First-principles data

rhombohedral ScCd₂SbO₆ (R3, No. 146) was studied in HSE06 hybrid DFT, where its computed minimum direct band gap equals 3.58 eV and its ρ equals 6.40 g/cm3.
CuZn2GaTe4 (P-42m) was studied in HSE06 hybrid DFT, where its computed minimum direct band gap equals 1.17 eV and its ρ equals 5.68 g/cm3.
Within HSE06 hybrid DFT, orthorhombic thallium tantalum tungsten oxide (TlTaWO₆) (Imma, No. 74) is found to have a computed minimum direct band gap of 4.36 eV.
monoclinic rubidium silver niobium oxide (RbAg₃Nb₄O₁₂) (C2/m, No. 12) was studied in HSE06 hybrid DFT, where its computed minimum direct band gap equals 3.34 eV.
Within r2SCAN meta-GGA, tetragonal beryllium zirconium fluoride (Be₂ZrF₈) (I4̄m2, No. 119) is found to have a computed minimum direct band gap of 6.97 eV.
monoclinic ReRhSb₂Te₂ (P2₁, No. 4) was studied in r2SCAN meta-GGA, where its computed minimum direct band gap equals 0.55 eV and its bandgap calculated with spin–orbit coupling (SOC) equals 0.26 eV.
Within HSE06 hybrid DFT, trigonal GaSrGeH (P3m1, No. 156) is found to have a computed minimum direct band gap of 1.23 eV, a ρ of 4.98 g/cm3 and an E_compound − E_competing phases of -53 meV per atom.
In experiments on FeAgO2 (R-3m), the optical gap is 1.82 eV (3-layer polytype, powder, diffuse reflectance). delafossite FeAgO₂ (R3̄m, No. 166) was studied in HSE06 hybrid DFT, where its computed minimum direct band gap equals 2.42 eV.
Within HSE06 hybrid DFT, TlErP2Se6 (P21) (remark: 4f levels left out) is found to have a computed minimum direct band gap of 2.33 eV.
In experiments on CuBr (F-43m), the band gap is 3.07 eV (1.6 K). In experiments on CuBr (γ, F-43m), the density is 5.137 g/cm³ (289 K, pycnometry). Within HSE06 hybrid DFT, rock-salt CuBr is found to have a computed minimum direct band gap of 3.69 eV and a ρ of 6.02 g/cm3.
Within HSE06 hybrid DFT, trigonal AgLuPo₂ (P3m1, No. 156) is found to have a computed minimum direct band gap of 1.06 eV, a ρ of 8.54 g/cm3 and an E_compound − E_competing phases of 38 meV per atom.
monoclinic potassium vanadium molybdenum oxide (KVMoO₆) (Cc, No. 9) was studied in HSE06 hybrid DFT, where its computed minimum direct band gap equals 3.84 eV.
tetragonal sodium cobalt hydride (Na₂CoH₅) (P4/mmm, No. 123) was studied in HSE06 hybrid DFT, where its computed minimum direct band gap equals 2.80 eV.
Measurements on KIO3 (P1) find an optical gap of 4.02 eV (single crystal, 298 K, optical absorption edge). rhombohedral KIO₃ (R3c, No. 161) was studied in r2SCAN meta-GGA, where its computed minimum direct band gap equals 3.32 eV.
Within HSE06 hybrid DFT, CsAuIBr2 (I4/mmm) is found to have a computed minimum direct band gap of 0.97 eV and a bandgap calculated with spin–orbit coupling (SOC) of 0.93 eV.
Within r2SCAN meta-GGA, orthorhombic Hg₂MoO₄·H₂O (Pbcn, No. 60) is found to have a computed minimum direct band gap of 3.38 eV.